Simulation summary

Rb5AuO2Te [P4/mmm, #123]
functional: MACE-MPA-0 (machine-learned potential)
volume: 34.5 Å³ per atom

Ag2Al2Se3S [C2, #5]
functional: r2SCAN meta-GGA
volume: 23.6 Å³ per atom

AuAlS2 [P2/c, #13]
functional: r²SCAN+rVV10
volume: 18.6 Å³ per atom

CsLiCd3O4 [Cm, #8]
functional: r2SCAN meta-GGA
volume: 16.0 Å³ per atom

Ag2PdO2 [C2/m, #12]
functional: MACE-MPA-0 (machine-learned potential)
volume: 14.2 Å³ per atom
experiment: Ag2PdO2 (Immm): volume = 13.56 Å³/atom (diffraction)

HfSbTe [Immm]
functional: SevenNet-0 (machine-learned potential)
remark: doubtful: it relaxed to a cell whose proportions differ from the given one's by over 8%
volume: 25.8 Å³ per atom

LaLu5Nb2O14 [C2/m]
functional: r2SCAN meta-GGA
volume: 12.9 Å³ per atom

Ag5Cu [P-3m1, #164]
functional: EAM (force field)
volume: 16.4 Å³ per atom

Ta4WCr [P4/mmm]
functional: r2SCAN meta-GGA
volume: 16.6 Å³ per atom

Cs2BrClF12 [R-3, #148]
functional: GGA-PBEsol
volume: 17.9 Å³ per atom

BaMgAg [I4/mmm, #139]
functional: N12
volume: 31.6 Å³ per atom

ordered Mg0.5Zn0.5Pd [P4/mmm, #123]
functional: SG4
volume: 14.5 Å³ per atom

Ni4Cu4AlIn5 [Amm2, #38]
functional: GGA-PBEsol
volume: 14.4 Å³ per atom

Na4In4As3P [P1, #1]
functional: SevenNet-l3i5 (machine-learned potential)
volume: 27.7 Å³ per atom

CaHfN2 [R-3m, #166]
functional: PET-MAD-S 1.6 (machine-learned potential)
volume: 12.9 Å³ per atom

YSn2 [Fddd, #70]
functional: GGA-PBEsol
volume: 27.6 Å³ per atom